compound  symmetry  theory  remark  result  experimental value
OsKCs2O6  Fmm2  DFT-HSE06  -  maximum local magnetic moment 0.82 μB; saturation magnetization 0.06 T; ferromagnetic stabilization energy relative to the lowest competing magnetic order 0.0 meV per magnetic atom  -
V8DyO12  C2/c  r²SCAN+U  4f moments left out; the magnetic order is undecided  maximum local magnetic moment 2.05 μB; saturation magnetization 0.25 T  -
TiSi2O5  P1  r²SCAN+U  -  maximum local magnetic moment 0.76 μB; saturation magnetization 0.04 T  -
Co3MnTa2  P63/mmc  r²SCAN+rVV10  -  maximum local magnetic moment 2.58 μB; saturation magnetization 0.00 T; magnitude of the spin polarization at the Fermi level 0.00 %; ferromagnetic stabilization energy relative to the lowest competing magnetic order -29 meV per magnetic atom  -
Au4Mn3O8  P2/m  r²SCAN+U  the magnetic order is undecided  maximum local magnetic moment 2.85 μB; saturation magnetization 0.00 T; magnitude of the spin polarization at the Fermi level 0.00 %; ferromagnetic stabilization energy relative to the lowest competing magnetic order -3.6 meV per magnetic atom  -
Mn2O4H  Pm  r²SCAN+U  -  maximum local magnetic moment 3.26 μB; saturation magnetization 0.00 T; ferromagnetic stabilization energy relative to the lowest competing magnetic order -19 meV per magnetic atom  -
Pd3Co6C  P63/mmc  DFT-r2SCAN  -  maximum local magnetic moment 2.13 μB; saturation magnetization 1.16 T; magnitude of the spin polarization at the Fermi level 43 %; ferromagnetic stabilization energy relative to the lowest competing magnetic order 5 meV per magnetic atom  -
ZrMn3S5  C2/m  r²SCAN+rVV10  -  maximum local magnetic moment 4.24 μB; saturation magnetization 0.00 T; ferromagnetic stabilization energy relative to the lowest competing magnetic order -78 meV per magnetic atom  -
AlMnBa2N3  Cmce  DFT-r2SCAN  -  maximum local magnetic moment 2.25 μB; saturation magnetization 0.00 T; ferromagnetic stabilization energy relative to the lowest competing magnetic order -123 meV per magnetic atom  -
VTiO4  C2/m  r²SCAN+U  the magnetic order is undecided  maximum local magnetic moment 0.72 μB; saturation magnetization 0.17 T; ferromagnetic stabilization energy relative to the lowest competing magnetic order 0.0 meV per magnetic atom  -
FeSc2Te4  P2/m  r²SCAN+rVV10  -  maximum local magnetic moment 3.41 μB; saturation magnetization 0.00 T; ferromagnetic stabilization energy relative to the lowest competing magnetic order -39.2 meV per magnetic atom  -
Cr3NaO8  C2/m  r²SCAN+U  -  maximum local magnetic moment 2.32 μB; saturation magnetization 0.00 T; ferromagnetic stabilization energy relative to the lowest competing magnetic order -5 meV per magnetic atom  -
SnMnZn2O6  R-3m  r²SCAN+U+rVV10  the magnetic order is undecided  maximum local magnetic moment 3.33 μB; saturation magnetization 0.34 T; magnitude of the spin polarization at the Fermi level 58 %; ferromagnetic stabilization energy relative to the lowest competing magnetic order 2 meV per magnetic atom  -
ZrMnGeN3  P1  DFT-r2SCAN  -  maximum local magnetic moment 3.76 μB; saturation magnetization 0.09 T; magnitude of the spin polarization at the Fermi level 3 %; ferromagnetic stabilization energy relative to the lowest competing magnetic order -299 meV per magnetic atom  -
GdNbSiN4  Pna21  DFT-r2SCAN  the magnetic order is undecided  maximum local magnetic moment 6.89 μB; saturation magnetization 0.81 T; ferromagnetic stabilization energy relative to the lowest competing magnetic order 0.0 meV per magnetic atom  -
FeCaN  P42/mmc  DFT-PBEsol  -  maximum local magnetic moment 1.79 μB; saturation magnetization 0.00 T; magnitude of the spin polarization at the Fermi level 0.00 %; ferromagnetic stabilization energy relative to the lowest competing magnetic order -166 meV per magnetic atom  -
VMgSrF6  C2/c  r²SCAN+U  -  maximum local magnetic moment 2.20 μB; saturation magnetization 0.00 T; ferromagnetic stabilization energy relative to the lowest competing magnetic order -14.5 meV per magnetic atom  -
LaSc2NbS6  P-1  r²SCAN+rVV10  -  maximum local magnetic moment 0.40 μB; saturation magnetization 0.00 T; ferromagnetic stabilization energy relative to the lowest competing magnetic order -7 meV per magnetic atom  -
ZnPt2Co  P4/mmm  DFT-r2SCAN  -  maximum local magnetic moment 2.24 μB; saturation magnetization 0.53 T; magnitude of the spin polarization at the Fermi level 44 %; ferromagnetic stabilization energy relative to the lowest competing magnetic order 30 meV per magnetic atom  -
Ir2SnO6  R-3m  r²SCAN+rVV10  the magnetic order is undecided  maximum local magnetic moment 0.23 μB; saturation magnetization 0.11 T; magnitude of the spin polarization at the Fermi level 20 %; ferromagnetic stabilization energy relative to the lowest competing magnetic order 4 meV per magnetic atom  -
V2ScO6  Cm  r²SCAN+U  the magnetic order is undecided  maximum local magnetic moment 0.69 μB; saturation magnetization 0.10 T; ferromagnetic stabilization energy relative to the lowest competing magnetic order 0.0 meV per magnetic atom  -
Mn7Li5O16  P2/m  r²SCAN+U  the magnetic order is undecided  maximum local magnetic moment 3.33 μB; saturation magnetization 0.60 T; ferromagnetic stabilization energy relative to the lowest competing magnetic order -7 meV per magnetic atom  -
FePt2Cu  P4/mmm  DFT-r2SCAN  -  maximum local magnetic moment 3.35 μB; saturation magnetization 0.81 T; magnitude of the spin polarization at the Fermi level 41 %; ferromagnetic stabilization energy relative to the lowest competing magnetic order 18 meV per magnetic atom  -
Heusler SnZrCo2  Fm-3m  DFT-PBEsol  -  maximum local magnetic moment 1.06 μB; saturation magnetization 0.39 T; magnitude of the spin polarization at the Fermi level 96 %; ferromagnetic stabilization energy relative to the lowest competing magnetic order 58 meV per magnetic atom  saturation moment per atom 0.45 μB (polycrystal, SQUID magnetometry)
Co4BaN2  P-1  DFT-r2SCAN  the magnetic order is undecided  maximum local magnetic moment 1.98 μB; saturation magnetization 0.87 T; magnitude of the spin polarization at the Fermi level 35 %; ferromagnetic stabilization energy relative to the lowest competing magnetic order 0.0 meV per magnetic atom  -
RuCuO3  Im-3  r²SCAN+U  -  maximum local magnetic moment 1.11 μB; saturation magnetization 0.35 T; magnitude of the spin polarization at the Fermi level 100 %  -
MnKC4Sb  Immm  DFT-r2SCAN  -  maximum local magnetic moment 4.20 μB; saturation magnetization 0.00 T; magnitude of the spin polarization at the Fermi level 0.00 %; ferromagnetic stabilization energy relative to the lowest competing magnetic order -190 meV per magnetic atom  -
TiCuLa2O6  Pca21  DFT-HSE06  -  maximum local magnetic moment 0.68 μB; saturation magnetization 0.00 T; ferromagnetic stabilization energy relative to the lowest competing magnetic order -164 meV per magnetic atom  -
Ti2VO6  Ima2  r²SCAN+U  -  maximum local magnetic moment 0.76 μB; saturation magnetization 0.11 T; ferromagnetic stabilization energy relative to the lowest competing magnetic order 1 meV per magnetic atom  -
TiGeRuO6  Cmm2  DFT-r2SCAN  -  maximum local magnetic moment 1.04 μB  -
GaIr3U2  Pbcm  DFT-r2SCAN  -  maximum local magnetic moment 1.76 μB; saturation magnetization 0.00 T; magnitude of the spin polarization at the Fermi level 0.00 %; ferromagnetic stabilization energy relative to the lowest competing magnetic order -21.5 meV per magnetic atom  -
FeZnOCl3  Pmmn  r²SCAN+U+rVV10  -  maximum local magnetic moment 3.86 μB; saturation magnetization 0.00 T; ferromagnetic stabilization energy relative to the lowest competing magnetic order -132 meV per magnetic atom  -